Simulation summary

[r2SCAN] rhombohedral PtS₆SnTi (#146): hole effective mass mh* harmonically averaged over directions = 1.034 m0
[PBEsol] hexagonal manganese monotelluride (#186), at the lattice parameters of CdTe (remark: without LO-TO splitting): top zone-centre optical mode = 152 1/cm; vs measured: MnTe (F-43m): highest zone-centre phonon = 190 cm⁻¹ (film, 17 K, Raman scattering)
[LDA] trigonal O₆PbSiTe (#149) (remark: doubtful: it includes the strain energy of another functional's geometry): formation enthalpy = -2.00 eV atom⁻¹
[SevenNet-l3i5 (machine-learned potential)] W2IrNi (Pmm2): lowest zone-centre optic mode frequency (negative when imaginary) = 55.35 1/cm
[r2SCAN] orthorhombic ordered Rb₀.₅Na₀.₅Mg₀.₅Zn₀.₅As (#25): average volume per atom = 25.8 A^3/atom
[r2SCAN] 8H-carborundum, under 4 GPa: calculated direct gap Eg,dir = 3.275 eV; vs measured: SiC (3C, F-43m) at ambient pressure: smallest direct gap = 6.0 eV (298 K)
[HSE06] tetragonal In₂SbTe (#123) (remark: without LO-TO splitting): top zone-centre optical mode = 132 1/cm
[PBEsol] monoclinic Al₄NbTi₃ (#6) (remark: without LO-TO splitting): top zone-centre optical mode = 363 1/cm